Calculated properties

monoclinic Ba2BiO6Ta (-1.5% [010] uniaxial strain) was studied in PBE0, where its computed minimum direct energy gap equals 4.199 eV. As measured, Ba2BiO6Ta (R-3) has a band gap of 3.2 eV (film, 40 nm, optical absorption).

Within r2SCAN, C2Ge6Si7Sn [R3m, no. 160] (ε_biax = +1.6% in the (0001) plane) is found to have an average volume per atom of 19.7 A^3/atom.

Within HSE06, C40 Si2Ti [P6222, no. 180] (+1.5% [1-100] uniaxial strain) is found to have a computed band-gap energy of 0.00 eV. Measurements on unstrained Si2Ti (face-centred orthorhombic, Fddd) find a band gap of 0 eV (a metal, no gap).

Within HSE06+D3, C5FeO5 [C2/c, no. 15] (ε_biax = +1% in the (001) plane) (remark: doubtful) is found to have a mh* (harmonic average over directions) of 7.059 m_e.

MnSe4SiTl2 [I-42m, no. 121] was studied in WC, where its computed band-gap energy equals 0.39 eV.

Within PET-MAD-S 1.6 (machine-learned potential), Cs3In3Sb2 [R-3m, no. 166] is found to have an average volume per atom of 39.0 A^3/atom.

Within r2SCAN, AgMnPd4 [P-1, no. 2] is found to have an average volume per atom of 15.3 A^3/atom.

FePd9Zn2 [P4/mmm, no. 123] was studied in r2SCAN (remark: doubtful: it includes the strain energy of another functional's geometry), where its formation energy from the elements equals -0.26 eV/atom.

Within MACE-MPA-0 (machine-learned potential), CoPd3 [P63/mmc, no. 194] (ε_biax = +1.5% in the (0001) plane) is found to have an average volume per atom of 14.8 A^3/atom.

Al6CoNiPt2 [P3m1, no. 156] was studied in r2SCAN, where its density equals 7.539 g/cc, its mean NN distance equals 2.434 Å, its lattice parameter a equals 4.095 Å, its unit-cell parameter c equals 10.16 Å and its Co-site bond length averaged over the 11 nearest neighbours equals 2.550 Å.

Within HSE06, CuSnCl3 [Pm] is found to have a computed minimum direct energy gap of 3.435 eV.

Cl4H2Si2 [P21/c, no. 14] (+1.5% [001] uniaxial strain) was studied in r²SCAN+rVV10, where its average volume per atom equals 22.7 A^3/atom.

Fe3NbTa2 [P4/mmm, no. 123] was studied in LDA, where its N(E) within ~0.2 eV of EF equals 0.891 states/eV per atom, its spin polarisation of the electronic states near the Fermi level equals 62.36 % and its maximum local spin moment equals 1.060 μB.

h-BN (-1.2% [1-100] uniaxial strain) was studied in rev-vdW-DF2, where its E(ε) − E(0) equals 3.522 meV per atom and its axial stress under uniaxial loading (tensile positive) equals -10.27 GPa.

AsSb2Te [C2/m, no. 12] (P2/m chemical order, 50% hetero-pairs) was studied in r2SCAN (remark: doubtful: a label or description may not fit the structure that was computed), where its N(E) within ~0.4 eV of EF equals 0.560 states/eV per atom and its total energy with respect to the R-3m-ordered phase equals 1.049 meV per atom.

α-AgGaO2 (ε_biax = +1.5% in the (0001) plane) was studied in GLLB-SC, where its computed minimum direct energy gap equals 2.822 eV. In the lab, unstrained AgGaO2 (β, Pna21) shows a band gap of 2.1 eV.

Within PBEsol, O4Sb2Sr3Te2 [R-3m, no. 166] (remark: doubtful: it includes the strain energy of another functional's geometry) is found to have a formation energy from the elements of -1.63 eV/atom.

O4SiTi [Cmmm, no. 65] was studied in HSE06, where its average volume per atom equals 9.0 A^3/atom.

Fe4GaSc5 [P4/mmm, no. 123] was studied in PET-OMat-S (machine-learned potential), where its second-order elastic constant C44 equals 37.29 GPa, its Poisson's ratio from the Hill-averaged bulk and shear moduli equals 0.275, its longitudinal wave speed cL in a polycrystal equals 5.046 km s⁻¹, its aggregate shear-wave velocity VS equals 2.813 km s⁻¹ and its elastic Debye temperature θD equals 366.7 K.

C4O7S [R3, no. 146] was studied in BEEF-vdW (remark: doubtful: it includes the strain energy of another functional's geometry), where its formation energy from the elements equals -0.39 eV/atom.

AlLaPt [C2/m, no. 12] was studied in PBEsol, where its formation energy from the elements equals -0.92 eV/atom.

Within r2SCAN, Rh3Co4Ni [Pm] is found to have a total magnetic moment per atom of 1.37 μ_B/atom.

Within HSE06, BaSe3Si [C2/m, no. 12] is found to have a computed band-gap energy of 3.11 eV.

Fe2Ir5 [Immm, no. 71] was studied in MACE-MPA-0 (machine-learned potential) (remark: not the ground state), where its lowest optical phonon frequency at Γ (imaginary shown as negative) equals 67.80 cm-1.

Within HISS, GaSiSnY [P4/mmm, no. 123] is found to have a N(E) within ~0.2 eV of EF of 0.281 states/eV per atom.

Ba2O3Zn [Immm, no. 71] (+1% [100] uniaxial strain) was studied in HSE06, where its computed band-gap energy equals 2.15 eV.

Within BEEF-vdW, B2W [R-3m, no. 166] is found to have a computed band-gap energy of 0.00 eV. In experiments on B2W (P63/mmc), the band gap is 0 eV (metallic, no gap).

Within PBEsol, CuGaOSe [P3m1] is found to have an average volume per atom of 16.7 A^3/atom.

Within PET-MAD-S 1.6 (machine-learned potential), Cu2PbS4Zn [Ama2, no. 40] is found to have a B0 of 52 GPa.

Within r2SCAN, AgCo [R-3m, no. 166] (+1.6% equibiaxial strain in (0001), other strain components zero) is found to have a N(E) within ~0.2 eV of EF of 0.555 states/eV per atom, a Fermi-surface average of vF of 5.194 10⁵ m/s, a spin polarisation of the electronic states near the Fermi level of -54.19 %, a maximum local spin moment of 2.074 μB, an orbital magnetic moment μL of the most magnetic species of 0.110 μB and an E(ε) − E(0) of 8.527 meV per atom.

LaLuSb2 [P4/mmm, no. 123] was studied in HSE06, where its computed band-gap energy equals 0.00 eV.

Mn2NbZr2 [Immm, no. 71] was studied in BEEF-vdW, where its formation energy from the elements equals -0.07 eV/atom.